Simulation summary

PBEsol predicts that ZrCo2Al in Fm-3m has a net magnetic moment μ of 0.2 μB/atom. Experiment gives it a saturation moment per atom of 0.152 μB (at 4.2 or 5 K).
PBEsol gives SrCu2GeO4 in P3_221 an electron effective mass m* of 0.49 m_e.
PBEsol gives Lu4CuIn3 in P4/mmm (+2.4% biaxial strain in the (001) plane, other dimensions held) (remark: doubtful) a DOS within ~0.2 eV of EF of 0.695 states/eV per atom and an elastic strain energy of 11.22 meV/atom.
r²SCAN gives Zr3CuAs in Cmcm (remark: doubtful: it relaxed to a cell whose proportions differ from the given one's by over 8%) an average volume per atom of 21 Å3/atom.
OFR2 gives WC-type MoN in P-6m2 a calculated band gap Eg of 0.0 eV. As measured, MoN (phase not stated) has a band gap of 0 eV (a metal, no gap).
HSE06 gives Sc6Co3AsP2 in C2 (at 5 GPa) a calculated band gap Eg of 0.0 eV.
PET-OMat-S+D3(BJ) (machine-learned potential) gives Ga5NPAs3 in Cm (remark: without LO-TO splitting) a top zone-centre optical mode of 550 cm^-1.
MACE-MPA-0 (machine-learned potential) gives PdZn8 in I4/mmm a B0 of 81 GPa.
r2SCAN+D3(BJ) gives Ca4AuO5 in I4/m a DOS within ~0.2 eV of EF of 0.447 states/eV per atom.
rev-vdW-DF2 predicts that HfTiTa2Si8 in P2 has an average volume per atom of 15 Å3/atom.
LDA gives Fe2Ni9Cu in P4/mmm a DOS within ~0.4 eV of EF of 1.048 states/eV per atom, a spin polarization near EF of -44.59 % and a highest spin moment of any atom of 2.657 Bohr magnetons.
r²SCAN gives plutonium diselenide in P4/nmm ((001) biaxial strain, ε = +0.5%) a DOS within ~0.2 eV of EF of 0.641 states/eV per atom, a spin polarization near EF of 76.21 %, a highest spin moment of any atom of 5.013 Bohr magnetons, an elastic strain energy of 0.457 meV/atom and an average in-plane stress (tensile positive) of 0.799 GPa.
MGGAC predicts that C5H3ClN2O2 in P1 (at 4 GPa) has a calculated band gap Eg of 2.8 eV.
HSE06 predicts that GdAlH6 in R-3m (remark: doubtful: it includes the strain energy of another functional's geometry) has a formation energy of -0.3 eV atom⁻¹.
r2SCAN+rVV10 predicts that Ge2Sn3ZnO6 in P4mm (P = 0.5 GPa) has a cell length a of 3.734 Å, a c of 13.29 Å, a ρ_calc of 5.939 g/cm^3, an average distance from each atom to its closest neighbor of 2.088 Å, a min. Ge–1NN distance of 2.088 Å and a maximum first-shell bond length around germanium of 2.095 Å.
PET-OMAD-S+D3(BJ) (machine-learned potential) gives Cd6S2SeTe3 in Cm ((001) biaxial strain, ε = -1%) an elastic strain energy of 0.922 meV/atom and an average in-plane stress (tensile positive) of -0.513 GPa.
PET-MAD-S 1.6 (machine-learned potential) gives niobium diphosphide in C2/m ((010) biaxial strain, ε = -3%) an elastic strain energy of 36.32 meV/atom and an average in-plane stress (tensile positive) of -12.66 GPa.
SevenNet-l3i5 (machine-learned potential) gives Ba2CoNi3P8 in P-4m2 a lowest optical-branch frequency at the BZ center (negative for an imaginary mode) of 59.45 cm^-1.
rev-vdW-DF2 predicts that SnTeSe4 in C2/m has a B0 of 31 GPa.
PBEsol predicts that Pt2Al in Pmma (-3% biaxial strain in the (100) plane, other dimensions held) has a DOS within ~0.4 eV of EF of 0.221 states/eV per atom, an elastic strain energy of 48.81 meV/atom and an average in-plane stress (tensile positive) of -19.58 GPa.
PET-OMAD-S (machine-learned potential) gives cubic magnesium silicide an average volume per atom of 21 Å3/atom. Measurements on it find a volume of 21.22 Å³/atom (diffraction).
PBEsol gives cubic Ba2BiTaO6 (P = 5 GPa) an average volume per atom of 15 Å3/atom.
OFR2 predicts that HfCuSn in P63mc (remark: doubtful: the k-mesh, or the interpolation on it, may be too coarse) has a DOS within ~0.2 eV of EF of 0.377 states/eV per atom.
r2SCAN+D3(BJ) gives C6H6N4O2 in P-1 ((100) biaxial strain, ε = -1%) (remark: doubtful) an electron effective mass m* of 2.89 m_e.